[PBEsol] VPtB (Cmcm), (001) surface, 10.2 Å film: near-Fermi-level density of states (DOS, window half-width ≈ 0.2 eV) = 0.826 states/eV per atom
[LDA] Al16P10SiAs5 (P1, #1), intermediate pair configuration (remark: doubtful: it includes the strain energy of another functional's geometry): E_int of the pair (< 0 for attraction) = -0.117 eV
[HSE06] TiMnS4 (P2/m), sheet, 2 layers: valence band maximum below the vacuum level = 6.0 eV
[r2SCAN] TaMoCo5Al (Amm2, #38), neutral hydrogen interstitial, 32 atoms per supercell (remark: doubtful: the cells may be in different spin or electronic states, so their differences needn't come from the stated change): near-Fermi-level density of states (DOS, window half-width ≈ 0.4 eV) = 0.614 states/eV per atom
[PET-OMAD-S (machine-learned potential)] corundum-type In2S3, (10-10) face, thickness t = 5.7 Å: γ_surf = 0.4 J/m2
[PBEsol] Pt3Ni2CuAl6 (P2/m, #10), substitutional gold impurity at the nickel site, substituted fraction x = 1/4: ΔE_sub = 0.7 eV
[HSE06] Al6SO2Se6 (Imm2, #44): mixing enthalpy with respect to Imm2 Al2SSe2 and Imm2 Al2OSe2 = 1.463 meV per atom
[revTPSS] As2Te3, neutral arsenic antisite on the tellurium site (6-fold site) in a sheet, 35 atoms per supercell: WF = 5.0 eV
[MACE-MPA-0 (machine-learned potential)] TiIr4Zn2Ga (P4/mmm, #123), neutral titanium antisite on the iridium site, 32-atom cell, μ_i = μ_i(pure element): energy of formation = 0.3 eV
[r2SCAN] Mg6PtGa2 (P-62m, #189): near-Fermi-level density of states (DOS, window half-width ≈ 0.4 eV) = 0.333 states/eV per atom
[PBEsol] Ba2Cu2BiS5 (C2/m, #12), (010) face, thickness t = 6.0 Å: near-Fermi-level density of states (DOS, window half-width ≈ 0.2 eV) = 0.519 states/eV per atom
[r2SCAN+rVV10+SOC] AuCoS2 (P2/c, #13), neutral gold antisite on the sulfur site, 32-atom cell, μ_i = μ_i(pure element) (remark: doubtful: it includes the strain energy of another functional's geometry): energy of formation = 2.4 eV
[LDA] anatase TiO2 (I41/amd, #141), substitutional magnesium impurity at the titanium site, substituted fraction x = 1/10 (remark: doubtful: it includes the strain energy of another functional's geometry): ΔE_sub = 6.3 eV
[r2SCAN] Rh2PtIn (P4/mmm), Zn substituting for In, 1 in 8: length of lattice vector a = 4.011 Å, unit cell dimension c = 3.799 Å, mean distance between the dopant and its 12 nearest neighbours = 2.739 Å, ΔV/V (per-atom volumes) = -1.085 %
[HSE06] AgCdGaTeSe2 (Cc, #9): formation energy = -0.5 eV per atom
[HSE06] η-UO3, (100) face, thickness t = 10.4 Å: calculated smallest direct gap = 3.684 eV; vs experiment: bulk UO3 (P21): band gap = 2.17 eV (experimental value quoted from Idriss)
[GFN1-xTB (tight binding)] Mo3SnS6Se2 (P3m1, #156): near-Fermi-level density of states (DOS, window half-width ≈ 0.4 eV) = 0.119 states/eV per atom
[r2SCAN] InGa3Al2As6 (Pm, #6): length of lattice vector a = 7.038 Å, unit cell dimension b = 4.060 Å, unit cell dimension c = 9.950 Å
[HSE06] ScTi2Ga4 (I4/mmm, #139), (101) face, thickness t = 8.3 Å (remark: doubtful: it includes the strain energy of another functional's geometry): γ_surf = 1.6 J/m2
[r2SCAN] SrLaIr (P3m1, #156), substitutional gadolinium impurity at the lanthanum site, substituted fraction x = 1/9: near-Fermi-level density of states (DOS, window half-width ≈ 0.4 eV) = 0.504 states/eV per atom, spin polarisation near the Fermi level = 2.16 %, net spin magnetization integrated over the cell = 7.285 μB, maximum site-projected spin moment = 7.061 μB
[HSE06] Mg2ZnN2 (C2/m, #12), (100) face, thickness t = 4.6 Å: calculated smallest direct gap = 0.855 eV
[HSE06] Ti3Cr3CN5 (P3m1), P substituting for N (site 1 of 5), 1 in 20 (remark: not the ground state; doubtful: the cell isn't fully relaxed): near-Fermi-level density of states (DOS, window half-width ≈ 0.4 eV) = 0.150 states/eV per atom, spin polarisation near the Fermi level = -11.80 %, net spin magnetization integrated over the cell = 33.98 μB, maximum site-projected spin moment = 2.667 μB
[r2SCAN+SOC] Zr5Ru (P4/mmm), neutral Ru vacancy, 24-atom cell (remark: doubtful: the average over energy may be far from the value at the Fermi level itself, and can even change the other way): near-Fermi-level density of states (DOS, window half-width ≈ 0.4 eV) = 1.113 states/eV per atom
[HSE06] HfNb2TiO8 (Pm, #6), neutral niobium vacancy (site 1 of 2), 24 atoms per supercell: near-Fermi-level density of states (DOS, window half-width ≈ 0.4 eV) = 0.353 states/eV per atom